| formula | symmetry | case | method | remark | result | expt. |
|---|---|---|---|---|---|---|
| SrIrIn2 | Cmcm, No. 63 | - | DFT-r2SCAN | - | density of states N(E) averaged over approximately EF ± 0.2 eV 0.480 states/eV per atom | - |
| Rh | Fm-3m | +1% uniaxial strain along [110] | DFT-r2SCAN | - | calculated band gap 0.00 eV | unstrained Rh (Fm-3m): band gap 0 eV (a metal, no gap) |
| Cl | I4/mmm, No. 139 | - | DFT (LDA) | - | density of states N(E) averaged over approximately EF ± 0.2 eV 0.393 states/eV per atom; mean Fermi velocity ⟨vF⟩ 12.31 10⁵ m/s | - |
| Cd4ZnS4Te | Imm2, No. 44 | - | WC | - | V/N 25.5 Å3/atom | - |
| AlAgF6 | R-3, No. 148 | -2% uniaxial strain along [0001] | DFT-r2SCAN | - | strain energy 1.217 meV per atom; uniaxial normal stress (compression negative) -1.338 GPa | - |
| VMnFeGa | F-43m, No. 216 | +2.4% uniaxial strain along [111] | DFT-r2SCAN | doubtful | density of states N(E) averaged over approximately EF ± 0.2 eV 0.720 states/eV per atom; mean Fermi velocity ⟨vF⟩ 2.382 10⁵ m/s; spin polarisation of the electronic states near the Fermi level -25.19 %; maximum atom-resolved spin moment 3.548 Bohr magnetons; orbital magnetic moment of the most magnetic element 0.014 Bohr magnetons; strain energy 5.263 meV per atom | - |
| PbBF5 | Pmn21 | - | HSE06+BSE | - | binding energy of the first direct exciton 1.508 eV; lowest dipole-allowed exciton energy 5.621 eV; E_onset (α = 10 μm⁻¹) 5.417 eV; reflectance at 589 nm 8.034 %; refractive index at a wavelength of 589 nm 1.791 | - |
| Nb2SSeTe2 | P3m1 | -0.5% biaxial strain in the (0001) plane | r2SCAN+rVV10 | - | density of states N(E) averaged over approximately EF ± 0.4 eV 0.731 states/eV per atom; strain energy 0.598 meV per atom; direction-averaged in-plane stress σip (positive for tension) -0.847 GPa | - |
| HfIrCuIn | F-43m | - | DFT-r2SCAN | - | V/N 16.7 Å3/atom | - |
| Ir2NiSi2 | P3m1, No. 156 | - | DFT (LDA) | doubtful: it includes the strain energy of another functional's geometry | enthalpy of formation -0.17 eV per atom | - |
| TaNO | C2/m, No. 12 | +2.25% shear strain between [100] and [010] | CHGNet 0.3.0 (machine-learned potential) | - | strain energy 0.715 meV per atom; τ_shear 0.780 GPa | - |
| Hf6CN5 | C2/m, No. 12 | -2.4% uniaxial strain along [010] | DFT-r2SCAN | - | density of states N(E) averaged over approximately EF ± 0.4 eV 0.249 states/eV per atom | - |
| Cd2Pb2SeTe3 | Amm2, No. 38 | - | BLYP | - | electron band mass 0.27 m_0 | - |
| PdCu | Pmmn, No. 59 | on the lattice of PdAg | DFT-HSE06 | - | calculated band gap 0.00 eV | unstrained PdCu (Pm-3m): band gap 0 eV (metallic, no gap) |
| C18H10Te2 | P21/c | - | r2SCAN+D4 | - | frequency of the lowest Γ-point optical mode (negative values denote imaginary frequencies) 24.22 cm⁻¹; mean electronic dielectric constant ε∞ 4.107; n_avg (long-wavelength limit, mean over directions) 2.026 | - |
| ZrTiNi2Si2 | P-4m2, No. 115 | - | DFT-HSE06 | - | compression modulus 167 GPa | - |
| NbV7C8 | P3m1, No. 156 | - | DFT (LDA) | - | calculated band gap 0.00 eV | - |
| KAsHf2O6 | Amm2 | at 3 GPa | PBE0@PBE | - | calculated smallest valence-to-conduction band gap at the same k-point 6.045 eV | - |
| Ga3Al2P4As | R3m, No. 160 | - | SOGGA11 | - | electron band mass 0.30 m_0 | - |
| CS2 | Cmce, No. 64 | at 2 GPa | rVV10 | - | V/N 21.5 Å3/atom | - |
| Cu2SnSb | P-6m2, No. 187 | - | vdW-DF2 | - | density of states N(E) averaged over approximately EF ± 0.2 eV 0.444 states/eV per atom | - |
| Nb5Mo3 | P4/mmm, No. 123 | -2.4% uniaxial strain along [001] | DFT-PBEsol | - | density of states N(E) averaged over approximately EF ± 0.2 eV 0.773 states/eV per atom; strain energy 9.482 meV per atom; uniaxial normal stress (compression negative) -7.554 GPa | - |
| Cu2ZnSnS4 | Fmm2 | - | evGW0@r2SCAN | - | calculated band gap 0.65 eV | - |
| TaAu3 | Pmmn, No. 59 | - | DFT-r2SCAN | - | V/N 17.2 Å3/atom | - |
| Y2WMoSi2C | Cm, No. 8 | +1% uniaxial strain along [001] | SCAN | - | calculated band gap 0.00 eV | - |
| ScPt5Sb | P4/mmm, No. 123 | +2.4% uniaxial strain along [100] | LAK | - | density of states N(E) averaged over approximately EF ± 0.2 eV 0.150 states/eV per atom | - |
| CaCu3PdZn2 | Fmm2, No. 42 | -1.6% biaxial strain in the (001) plane | DFT-r2SCAN | - | cell length a 4.923 angstrom; cell parameter along the b axis 9.130 angstrom; cell length c 9.266 angstrom; ρ 7.463 g/cm3; mean nearest-neighbour (NN) spacing 2.521 angstrom; minimum first-shell distance around Pd 2.548 angstrom | - |
| PuSb | P4/mmm, No. 123 | - | optB86b-vdW | - | V/N 25.5 Å3/atom | PuSb (Fm-3m): volume 30.15 Å³/atom (diffraction) |
| ordered Co2Si0.5Ge0.5 | Pmn2_1, No. 31 | - | DFT-PBEsol | - | net spin moment 0.17 μB/atom | - |
| YNiAl3 | Pnma, No. 62 | +1.5% uniaxial strain along [010] | DFT (LDA) | - | density of states N(E) averaged over approximately EF ± 0.4 eV 0.453 states/eV per atom | - |
| Ca3Fe2O5F2 | I4/mmm | - | WC | - | calculated band gap 0.00 eV | - |
| CoNi5Ti | I4mm | - | PET-OMat-S (machine-learned potential) | - | V/N 11.5 Å3/atom | - |